| Compound | Symmetry | System | Method | Remark | Result | experimental value |
|---|---|---|---|---|---|---|
| blue gold (AuIn2) | - | - | PBE | - | C33 76.7 GPa; C44 19.4 GPa; C66 19.4 GPa | - |
| F3 Mn1 Na1 | Pnma | - | HSEsol | - | length of lattice vector a 5.704 angstrom; length of lattice vector b 7.915 angstrom; cell length c 5.474 angstrom | a = 5.747, b = 8.004, c = 5.548 Å (diffraction, on the paper's own axes) |
| cubanite (CuFe2S3) | Pnma | - | rVV10 | - | spin moment of iron 2.67 μ_B | ordered moment = 3.2 μB (for Fe, roughly) |
| Cd1 Cs1 Gd1 Se3 | Cmcm | - | HSEsol | - | length of lattice vector a 4.268 angstrom; length of lattice vector b 15.836 angstrom; cell length c 11.113 angstrom | a = 4.278, b = 15.832, c = 11.155 Å (153 K, diffraction, on the paper's own axes) |
| TiOCl | Pmmn | - | HSE06+D3 | - | heat of formation -2.6 eV atom⁻¹ | formation enthalpy = -180 kcal/mol (298 K) |
| Br1 In1 Sb2 Se4 | C2/m | - | optB86b-vdW | - | volume per atom 28 Å³ per atom | volume = 27.35 Å³/atom (293 K, diffraction) |
| hexagonal HfB2 | - | - | RPBE | - | isotropic modulus of rigidity 232 GPa; Young's modulus of a randomly oriented polycrystal 527 GPa; Poisson's ratio (polycrystalline average) 0.134; C11 575 GPa; C12 63.8 GPa; C13 115 GPa | shear modulus = 228 GPa, Young's modulus = 500 GPa (polycrystal), Poisson's ratio = 0.12 (polycrystal) |
| Eu3 In2 P4 | Pnnm | - | HSE06+D3 | - | calculated band-gap energy 0.2 eV | band gap = 0.45 eV (orthorhombic, 298 K) |
| BaNd2Ti3O10 | P21/m | - | r2SCAN | it relaxed far from the starting structure | volume per atom 13 Å³ per atom | volume = 12.99 Å³/atom (diffraction) |
| Si2ON2 | Cmc21 | - | BEEF-vdW | - | volume per atom 12 Å³ per atom | volume = 11.82 Å³/atom (diffraction) |
| schafarzikite (FeSb2O4) | - | - | MS2 | - | spin moment of iron 0.00 μ_B | ordered moment = 3.8 μB (for Fe, 4.2 K) |
| cubic SiB6 | - | - | HSE06+D3 | D3 may have made this false | length of lattice vector a 4.083 angstrom | a = 4.13 Å (diffraction) |
| zinc-blende CuCl | F-43m | - | r2SCANh | - | volume per atom 19 Å³ per atom | volume = 19.90 Å³/atom (diffraction) |
| rock-salt YbTe | - | - | PBE0 | - | heat of formation -1.8 eV atom⁻¹ | - |
| reedmergnerite (NaSi3BO8) | - | - | PBE0 | - | length of lattice vector a 6.826 angstrom; length of lattice vector b 7.229 angstrom; cell length c 7.464 angstrom; lattice angle α 115.00 °; lattice angle β 100.80 °; interaxial angle gamma 106.98 ° | a = 7.839, b = 12.373, c = 6.807 Å (triclinic feldspar, B ordered in T1o, single crystal, 300 K, C-1 setting, single-crystal X-ray diffraction, on the paper's own axes) |
| CoGa3 | P42/mnm | - | r2SCAN | - | atomization energy per atom 3.50 eV atom⁻¹ | - |
| Be4Si2O7(OH)2 | Cmc21 | - | r2SCAN+D3 | - | calculated lowest direct bandgap 6.95 eV | - |
| olivine-type Cd2GeO4 | - | - | RPBE | - | heat of formation -1.2 eV atom⁻¹ | - |
| zinc-blende MnS | - | - | PBE | - | spin moment of manganese 3.83 μ_B | ordered moment = 5 μB (β, zinc blende, for Mn) |
| rock-salt NaF | Fm-3m | - | revPBE+D3 | - | C33 104 GPa; C44 25.3 GPa; C66 25.3 GPa | C44 = 28.1 GPa (rocksalt) |
| wurtzite BeO | P6_3mc | on the r2SCAN structure | r2SCAN with spin-orbit coupling | - | calculated band-gap energy 8.6 eV | band gap = 10.4 eV |
| haydeeite (Cu3Mg(OH)6Cl2) | - | - | vdW-DF2 | - | length of lattice vector a 6.435 angstrom; cell length c 5.925 angstrom | a = 6.273, c = 5.747 Å (293 K, diffraction) |
| Lu1 N1 | Fm-3m | - | rev-vdW-DF2 | - | volume per atom 13 Å³ per atom | volume = 13.53 Å³/atom (diffraction) |
| 1T-SnS2 | - | - | r2SCAN+D4 | - | total (electronic + ionic) dielectric constant 13 | static permittivity = 17.8 (in the basal plane, infrared reflectivity) |